DFT-HSE06 predicts that orthorhombic Ni3RhRu4 in Imm2, #44 has a calculated electronic band gap of 0.00 eV.
MS-PBEl gives a (100)-oriented orthorhombic Bi2MgBa2 surface in Cmc21, #36 (t_film = 9.9 Å) a calculated electronic band gap of 0.60 eV.
DFT-HSE06 predicts that monoclinic Hg2ZnCd3O6 in C2/m, #12 has a calculated electronic band gap of 1.81 eV.
DFT-HSE06 predicts that a film with its surfaces parallel to the (110) planes of AgAuCaSr (≈8 Å thick, Ag → Hg substitution at the outermost Ag sites) has a calculated electronic band gap of 0.00 eV.
DFT-HSE06 gives a (001) film of Lu2ZrO5 (about 11 Å thick (on the ordered crystal's own axes), with Y for the outermost Lu) a calculated electronic band gap of 4.35 eV.
DFT-HSE06 predicts that a (11-20)-oriented hexagonal In3Ti2Hf3 surface in P63/mcm, #193 (t_film = 8.2 Å) has a calculated electronic band gap of 0.00 eV.
DFT-HSE06 gives a (110)-oriented tetragonal AuTaHf2 surface in P4/mmm, #123 (t_film = 9.5 Å) a calculated electronic band gap of 0.00 eV.
DFT-PBEsol predicts that a (11-20)-oriented trigonal RuMo2TiN4 surface in P-3m1, #164 (t_film = 4.3 Å) has a calculated electronic band gap of 0.00 eV.
DFT-HSE06 predicts that hexagonal ZnLi2Si in P63/mmc, #194 has a calculated electronic band gap of 0.00 eV.
DFT-PBEsol predicts that a (110)-oriented monoclinic AuSbTe surface in C2/c, #15 (t_film = 8.4 Å) has a calculated electronic band gap of 0.50 eV.
As measured, bulk Pd2YSi2 (I4/mmm) has a band gap of 0 eV (a metal, no gap). DFT-r2SCAN predicts that a (100)-oriented tetragonal Pd2YSi2 surface in I4/mmm, #139 (t_film = 8.2 Å) has a calculated electronic band gap of 0.00 eV.
HSEsol gives the (100) surface of IrRhCo2 in I-4m2 (5.4 Å film) a calculated electronic band gap of 0.00 eV.
DFT-PBEsol gives a (100)-oriented monoclinic GaNa5Ge2 surface in P21/m, #11 (t_film = 11.1 Å) a calculated electronic band gap of 0.00 eV.
DFT-HSE06 gives a (110)-oriented tetragonal PdRu4Si5 surface in P4/mmm, #123 (t_film = 6.2 Å) a calculated electronic band gap of 0.00 eV.
DFT-HSE06 predicts that a (110)-oriented monoclinic Co2Fe surface in C2/m, #12 (t_film = 13.6 Å) has a calculated electronic band gap of 0.00 eV.
HISS predicts that a (110)-oriented tetragonal Al2PAs surface in I-42d, #122 (t_film = 7.9 Å) has a calculated electronic band gap of 2.27 eV.
DFT (LDA) gives a (001)-oriented monoclinic Al2GaMg2 surface in P2/m, #10 (t_film = 20.7 Å) a calculated electronic band gap of 0.00 eV.
PBEsol+DMFT gives the (010) surface of Mn2GeO4 in Pbam (9.3 Å film) (remark: not the ground state) a calculated electronic band gap of 2.58 eV.
DFT-HSE06 predicts that a (10-11)-oriented trigonal Ag2Pt surface in P-3m1, #164 (t_film = 4.6 Å) has a calculated electronic band gap of 0.00 eV.
vdW-DF2 predicts that a (100)-oriented tetragonal NiPt5GeSi2 surface in I-4m2, #119 (t_film = 5.8 Å) has a calculated electronic band gap of 0.00 eV.
TM gives the (110) surface of HfTi2V2N5 in I4/mmm (8.5 Å film) a calculated electronic band gap of 0.00 eV.
r2SCANh gives monoclinic Ti4N4SO in Cm, #8 a calculated electronic band gap of 2.72 eV.
DFT-HSE06 predicts that monoclinic B2Al8P2Sb7As in Pm, #6 has a calculated electronic band gap of 0.44 eV.
DFT-HSE06 gives a (010) film of PtNi2 (about 11 Å thick) a calculated electronic band gap of 0.00 eV.